compound; symmetry; system; theory; remark; result; lab value
NbCrCo; Imma; -; HSE; -; theoretical E_gap 0.00 eV; -
BaGa₂H₂; P3̄m1; -; GGA-PBEsol; doubtful; "phonon contribution to the basal-plane electrical resistivity at 300 K 32.93 μΩ·cm; 300 K lattice-scattering resistivity along c 41.34 μΩ·cm; electron-phonon coupling constant λ 0.082; electron mean free path at 300 K 35.24 nm"; -
P₃S₃O₂; I4/mmm; -; MACE-MPA-0+D3(BJ) (machine-learned potential); -; average volume per atom 14.7 A^3/atom; -
Ni₄ZnSb; C2/m; -; MACE-MPA-0 (machine-learned potential); without LO-TO splitting; highest-frequency Γ mode without LO–TO splitting 220 cm^-1; -
MgZnTe2; I-42d; -; DFT-LDA; doubtful: it includes the strain energy of another functional's geometry; formation enthalpy -0.59 eV per atom; -
CaIn₂Se₄; I422; -; r²SCAN; without LO-TO splitting; highest-frequency Γ mode without LO–TO splitting 248 cm^-1; -
Ru₃Ir; P6̄m2; -; MS2; -; theoretical E_gap 0.00 eV; -
NaLi2P; Fm-3m; -; HSE; -; theoretical E_gap 2.12 eV; -
Mg₃Hf₄Zr₂N₃; P1̄; -; PET-OMAD-S (machine-learned potential); doubtful; ΔE_mix vs. C2/m MgZr₂N and C2/m MgHf₂N -0.290 meV atom⁻¹; -
TiFe4Pd; F-43m; -; MACE-MPA-0 (machine-learned potential); without LO-TO splitting; highest-frequency Γ mode without LO–TO splitting 265 cm^-1; -
Hf₂GaAs₃; P4̄m2; -; GGA-PBEsol; doubtful; (ρλ)_c 52.97 10⁻¹⁶ Ω m²; -
Ti3Nb2Au; P4/mmm; -; PET-MAD-S 1.6 (machine-learned potential); -; "Voigt–Reuss–Hill shear modulus 28.14 GPa; Hill Young's modulus EH 78.56 GPa; c11 150.8 GPa; c12 133.2 GPa; c13 105.2 GPa; c33 150.3 GPa"; -
Be₄Te₃O; P4̄3m; -; rMS-RPBEl; -; ΔE_mix vs. F4̄3m BeTe and F4̄3m BeO 405.6 meV atom⁻¹; -
Hg₄BiSb₇; P3m1; -; r²SCAN; -; formation enthalpy 0.04 eV per atom; -
Ag₂GeS₃; Cc; -1% biaxial strain in the (010) plane; HSE; -; minimum optical phonon frequency ω_min at the Γ point (imaginary modes negative) 24.41 cm^-1; -
Mo₆PtCu; Pm3̄; -; GGA-PBEsol; without LO-TO splitting; highest-frequency Γ mode without LO–TO splitting 270 cm^-1; -
nickel(II) stannate (NiSnO₃); R3c; -; GGA-PBEsol; not the ground state; average volume per atom 10.9 A^3/atom; -
ordered In₀.₇₅Ga₀.₂₅P₀.₅Sb₀.₅; Cm; at 1 GPa; SG4; -; average volume per atom 27.6 A^3/atom; -
ordered Sr₁.₇₅Ca₀.₂₅N; R3m; -; GGA-PBEsol; without LO-TO splitting; highest-frequency Γ mode without LO–TO splitting 411 cm^-1; -
KNa₂BiO₄; I4̄2m; -; r²SCAN; -; formation enthalpy -1.46 eV per atom; -
ordered PbS₀.₆Se₀.₄; R3̄m; -1.5% uniaxial strain along [0001]; CAM-B3LYP; -; average volume per atom 28.3 A^3/atom; -
CsO₃Cl; R3m; -; WC; -; average volume per atom 18.8 A^3/atom; volume = 19.67 Å³/atom (298 K, diffraction)
diruthenium trioxide (Ru₂O₃); C2/c; -; GGA-PBEsol; -; mean bond length between the Ru site and its 6 nearest neighbours 2.043 Å; -
GaAlBP₃; P3m1; +1.5% biaxial strain in the (0001) plane, other dimensions held; DSH; -; theoretical minimum direct band gap 1.750 eV; -
BaMg₂Cu₂; I4/mmm; +1.5% uniaxial strain along [001]; SG4; -; minimum optical phonon frequency ω_min at the Γ point (imaginary modes negative) 98.12 cm^-1; -
MgCuP; P6₃mc; -; GGA-PBEsol; -; conduction-band effective mass 0.34 mₑ; -
MgTiPdIn; P4mm; -; GGA-PBEsol; -; "basal-plane resistivity scaling figure of merit (ρ0λ) 17.32 10⁻¹⁶ Ω m²; (ρλ)_c 9.760 10⁻¹⁶ Ω m²; νH 0.311; longitudinal sound speed in the polycrystalline material 4.363 km s⁻¹; transverse elastic wave velocity in the polycrystal 2.285 km s⁻¹; ΘD (elastic) 291.2 K"; -
PtPdAl₂; Fm3̄m; -; SevenNet-l3i5 (machine-learned potential); -; minimum optical phonon frequency ω_min at the Γ point (imaginary modes negative) 89.99 cm^-1; -
Zr₈FeNi₃; P422; -; r²SCAN; -; "density of states within about 0.4 eV of the Fermi energy 1.107 states/eV per atom; frequency of the highest optical mode at Γ in the computed cell 218.8 cm^-1; ΔE_mix vs. I4/mcm Zr₂Ni and I4/mcm Zr₂Fe 8.516 meV atom⁻¹"; -
LaIr3Zn2; P6/mmm; -; LDA (VWN); -; density of states within about 0.2 eV of the Fermi energy 0.801 states/eV per atom; -
Ta₃W; P2/m; -; r²SCAN; -; average volume per atom 17.4 A^3/atom; -
NaCdGaTe3; Cm; -; DFT-LDA; -; conduction-band effective mass 0.11 mₑ; -